Calculated properties

Compound & Symmetry & System & Method & Result & measured \\
\hline
Co$_{2}$MnF$_{6}$ & Immm & - & r2SCAN+rVV10 & computed minimum direct energy gap 2.51 eV & - \\
Zr$_{3}$I$_{5}$Cl & P2$_{1}$/m & - & HSE06 hybrid DFT & computed minimum direct energy gap 0.85 eV & - \\
KNa3Cl4 & Pm-3m & - & r2SCAN0 & computed minimum direct energy gap 7.37 eV; theoretical density 2.10 g/cc; formation energy ΔE$_{cp}$ relative to the most competing phases 48 meV per atom & - \\
K$_{2}$TlFe$_{3}$O$_{6}$ & C2 & - & HSE06 hybrid DFT & computed minimum direct energy gap 3.31 eV & - \\
KBS$_{2}$ (potassium metathioborate) & R$\bar{3}$c & - & HSE06 hybrid DFT & computed minimum direct energy gap 3.76 eV & - \\
Na2PtS3 & C2/m & - & HSEsol & computed minimum direct energy gap 2.33 eV; theoretical density 4.99 g/cc; formation energy ΔE$_{cp}$ relative to the most competing phases 12 meV per atom & - \\
Be$_{2}$(SO$_{4}$)F$_{2}$ & C2 & - & HSE06 hybrid DFT & computed minimum direct energy gap 9.21 eV & - \\
Cs2Pd3S4 & Fmmm & - & r2SCAN meta-GGA & computed minimum direct energy gap 1.63 eV & - \\
MgAl2C3 & P-3m1 & - & HSE06 hybrid DFT & computed minimum direct energy gap 2.01 eV; theoretical density 2.67 g/cc; formation energy ΔE$_{cp}$ relative to the most competing phases 211 meV per atom & - \\
KNaSO4 & Cc & - & HSE06 hybrid DFT & computed minimum direct energy gap 6.80 eV; theoretical density 2.33 g/cc & - \\
Cu$_{2}$ZnI$_{4}$ & I$\bar{4}$ & - & HSE06 hybrid DFT & computed minimum direct energy gap 2.99 eV & Cu2ZnI4 (I-42m): band gap 3.1 eV (film, optical absorption) \\
SrCd2TeO6 & P-1 & - & HSE06 hybrid DFT & computed minimum direct energy gap 2.77 eV & - \\
Cs$_{2}$InAlH$_{6}$ & C2/m & - & HSE06 hybrid DFT & computed minimum direct energy gap 1.48 eV & - \\
NbBO4 & I41/amd & - & r2SCAN meta-GGA & computed minimum direct energy gap 3.13 eV & - \\
LiOsWO6 & P42nm & - & r2SCAN meta-GGA & computed minimum direct energy gap 1.01 eV & - \\
Ba$_{3}$HgTa$_{2}$O$_{9}$ & P$\bar{3}$m1 & - & HSE06 hybrid DFT & computed minimum direct energy gap 4.96 eV; theoretical density 8.36 g/cc; formation energy ΔE$_{cp}$ relative to the most competing phases 31 meV per atom & - \\
BiCuSeBr$_{2}$ & Cmcm & non-spin-polarized & HSE06+D3 & computed minimum direct energy gap 1.28 eV; theoretical density 7.12 g/cc & - \\
AuCl & Cmme & - & HSE06 hybrid DFT & computed minimum direct energy gap 3.14 eV & - \\
BiAsO$_{3}$ & P2$_{1}$/m & - & HSE06 hybrid DFT & computed minimum direct energy gap 3.27 eV & - \\
Tl$_{2}$MgHgF$_{6}$ & Fm$\bar{3}$m & - & HSE06 hybrid DFT & computed minimum direct energy gap 4.62 eV & - \\
Rb$_{2}$MgHfS$_{4}$ & I$\bar{4}$2m & - & HSE06 hybrid DFT & computed minimum direct energy gap 3.95 eV & - \\
KCa(OH)$_{3}$ & R3c & - & HSE06 hybrid DFT & computed minimum direct energy gap 5.29 eV & - \\
CsFeO2 & Fd-3m & - & r2SCAN+U+rVV10 & computed minimum direct energy gap 3.99 eV & - \\
BiInS$_{3}$ & Pnma & - & HSE06+D3 & computed minimum direct energy gap 2.34 eV; theoretical density 6.11 g/cc; formation energy ΔE$_{cp}$ relative to the most competing phases -3 meV per atom & BiInS3 (Pnma): band gap 1.3 eV (film, 500 nm, optical absorption) \\
LiB$_{3}$O$_{5}$ (lithium triborate) & Cm & - & r2SCANh & computed minimum direct energy gap 5.96 eV; theoretical density 2.22 g/cc; formation energy ΔE$_{cp}$ relative to the most competing phases 104 meV per atom & LiB3O5 (Pna21): optical gap 8.0 eV (single crystal, absorption edge at 155 nm), density 2.478 g/cm³ (single crystal) \\
CaBr$_{2}$ (calcium bromide) & I4$_{1}$/amd & - & HSE06 hybrid DFT & computed minimum direct energy gap 6.16 eV & - \\
KAg$_{2}$As & I4$_{1}$/amd & - & HSE06 hybrid DFT & computed minimum direct energy gap 0.75 eV & - \\
BaZnS$_{2}$ & Cmc2$_{1}$ & - & HSEsol & computed minimum direct energy gap 2.96 eV; theoretical density 4.60 g/cc; formation energy ΔE$_{cp}$ relative to the most competing phases 34 meV per atom & - \\
YBi$_{2}$O$_{4}$I & P4/mmm & - & HSE06 hybrid DFT & computed minimum direct energy gap 2.67 eV & - \\
RbKMg$_{2}$F$_{6}$ & Fm$\bar{3}$m & - & HSE06 hybrid DFT & computed minimum direct energy gap 9.64 eV & - \\
NbReO$_{6}$ & P2$_{1}$/m & - & HSE06 hybrid DFT & computed minimum direct energy gap 2.48 eV & - \\
Tl$_{2}$HgSnS$_{4}$ & I$\bar{4}$2m & - & HSE06 hybrid DFT & computed minimum direct energy gap 1.50 eV & - \\